crystal, symmetry, functional, result, expt.
SnLuKO₄, "Pnma, #62", r²SCAN, heat of formation -2.56 eV/atom, -
GeTe, "Pmn2₁, #31", r2SCAN+D4, calculated minimum direct band gap 0.82 eV, -
ThCr2Si2-type Rh₂BaAs₂, -, r2SCAN+rVV10, magnetization M 0.00 μ_B/atom, -
TiPb₃O₆, "R3, #146", r²SCAN, heat of formation -1.77 eV/atom, -
AuBa, "P6̄m2, #187", GGA-PBE, density ρ 7.33 g/cm³; energy above the lowest-energy combination of other phases 126 meV per atom; atomisation energy per atom 3.08 eV/atom; density of states at the Fermi level 1.39 per eV per atom, -
IrZr₂, "I4/mcm, #140", GGA-PBE, heat of formation -0.68 eV/atom, -
HgI₃Cl, "P1, #1", r2SCAN+rVV10, mean atomic volume 36.1 A^3/atom, -
YBO₃, "R3̄c, #167", r²SCAN, bulk modulus K 147 GPa, "YBO3 (monoclinic pseudo-vaterite, C2/c): bulk modulus 164 GPa (high-pressure powder XRD)"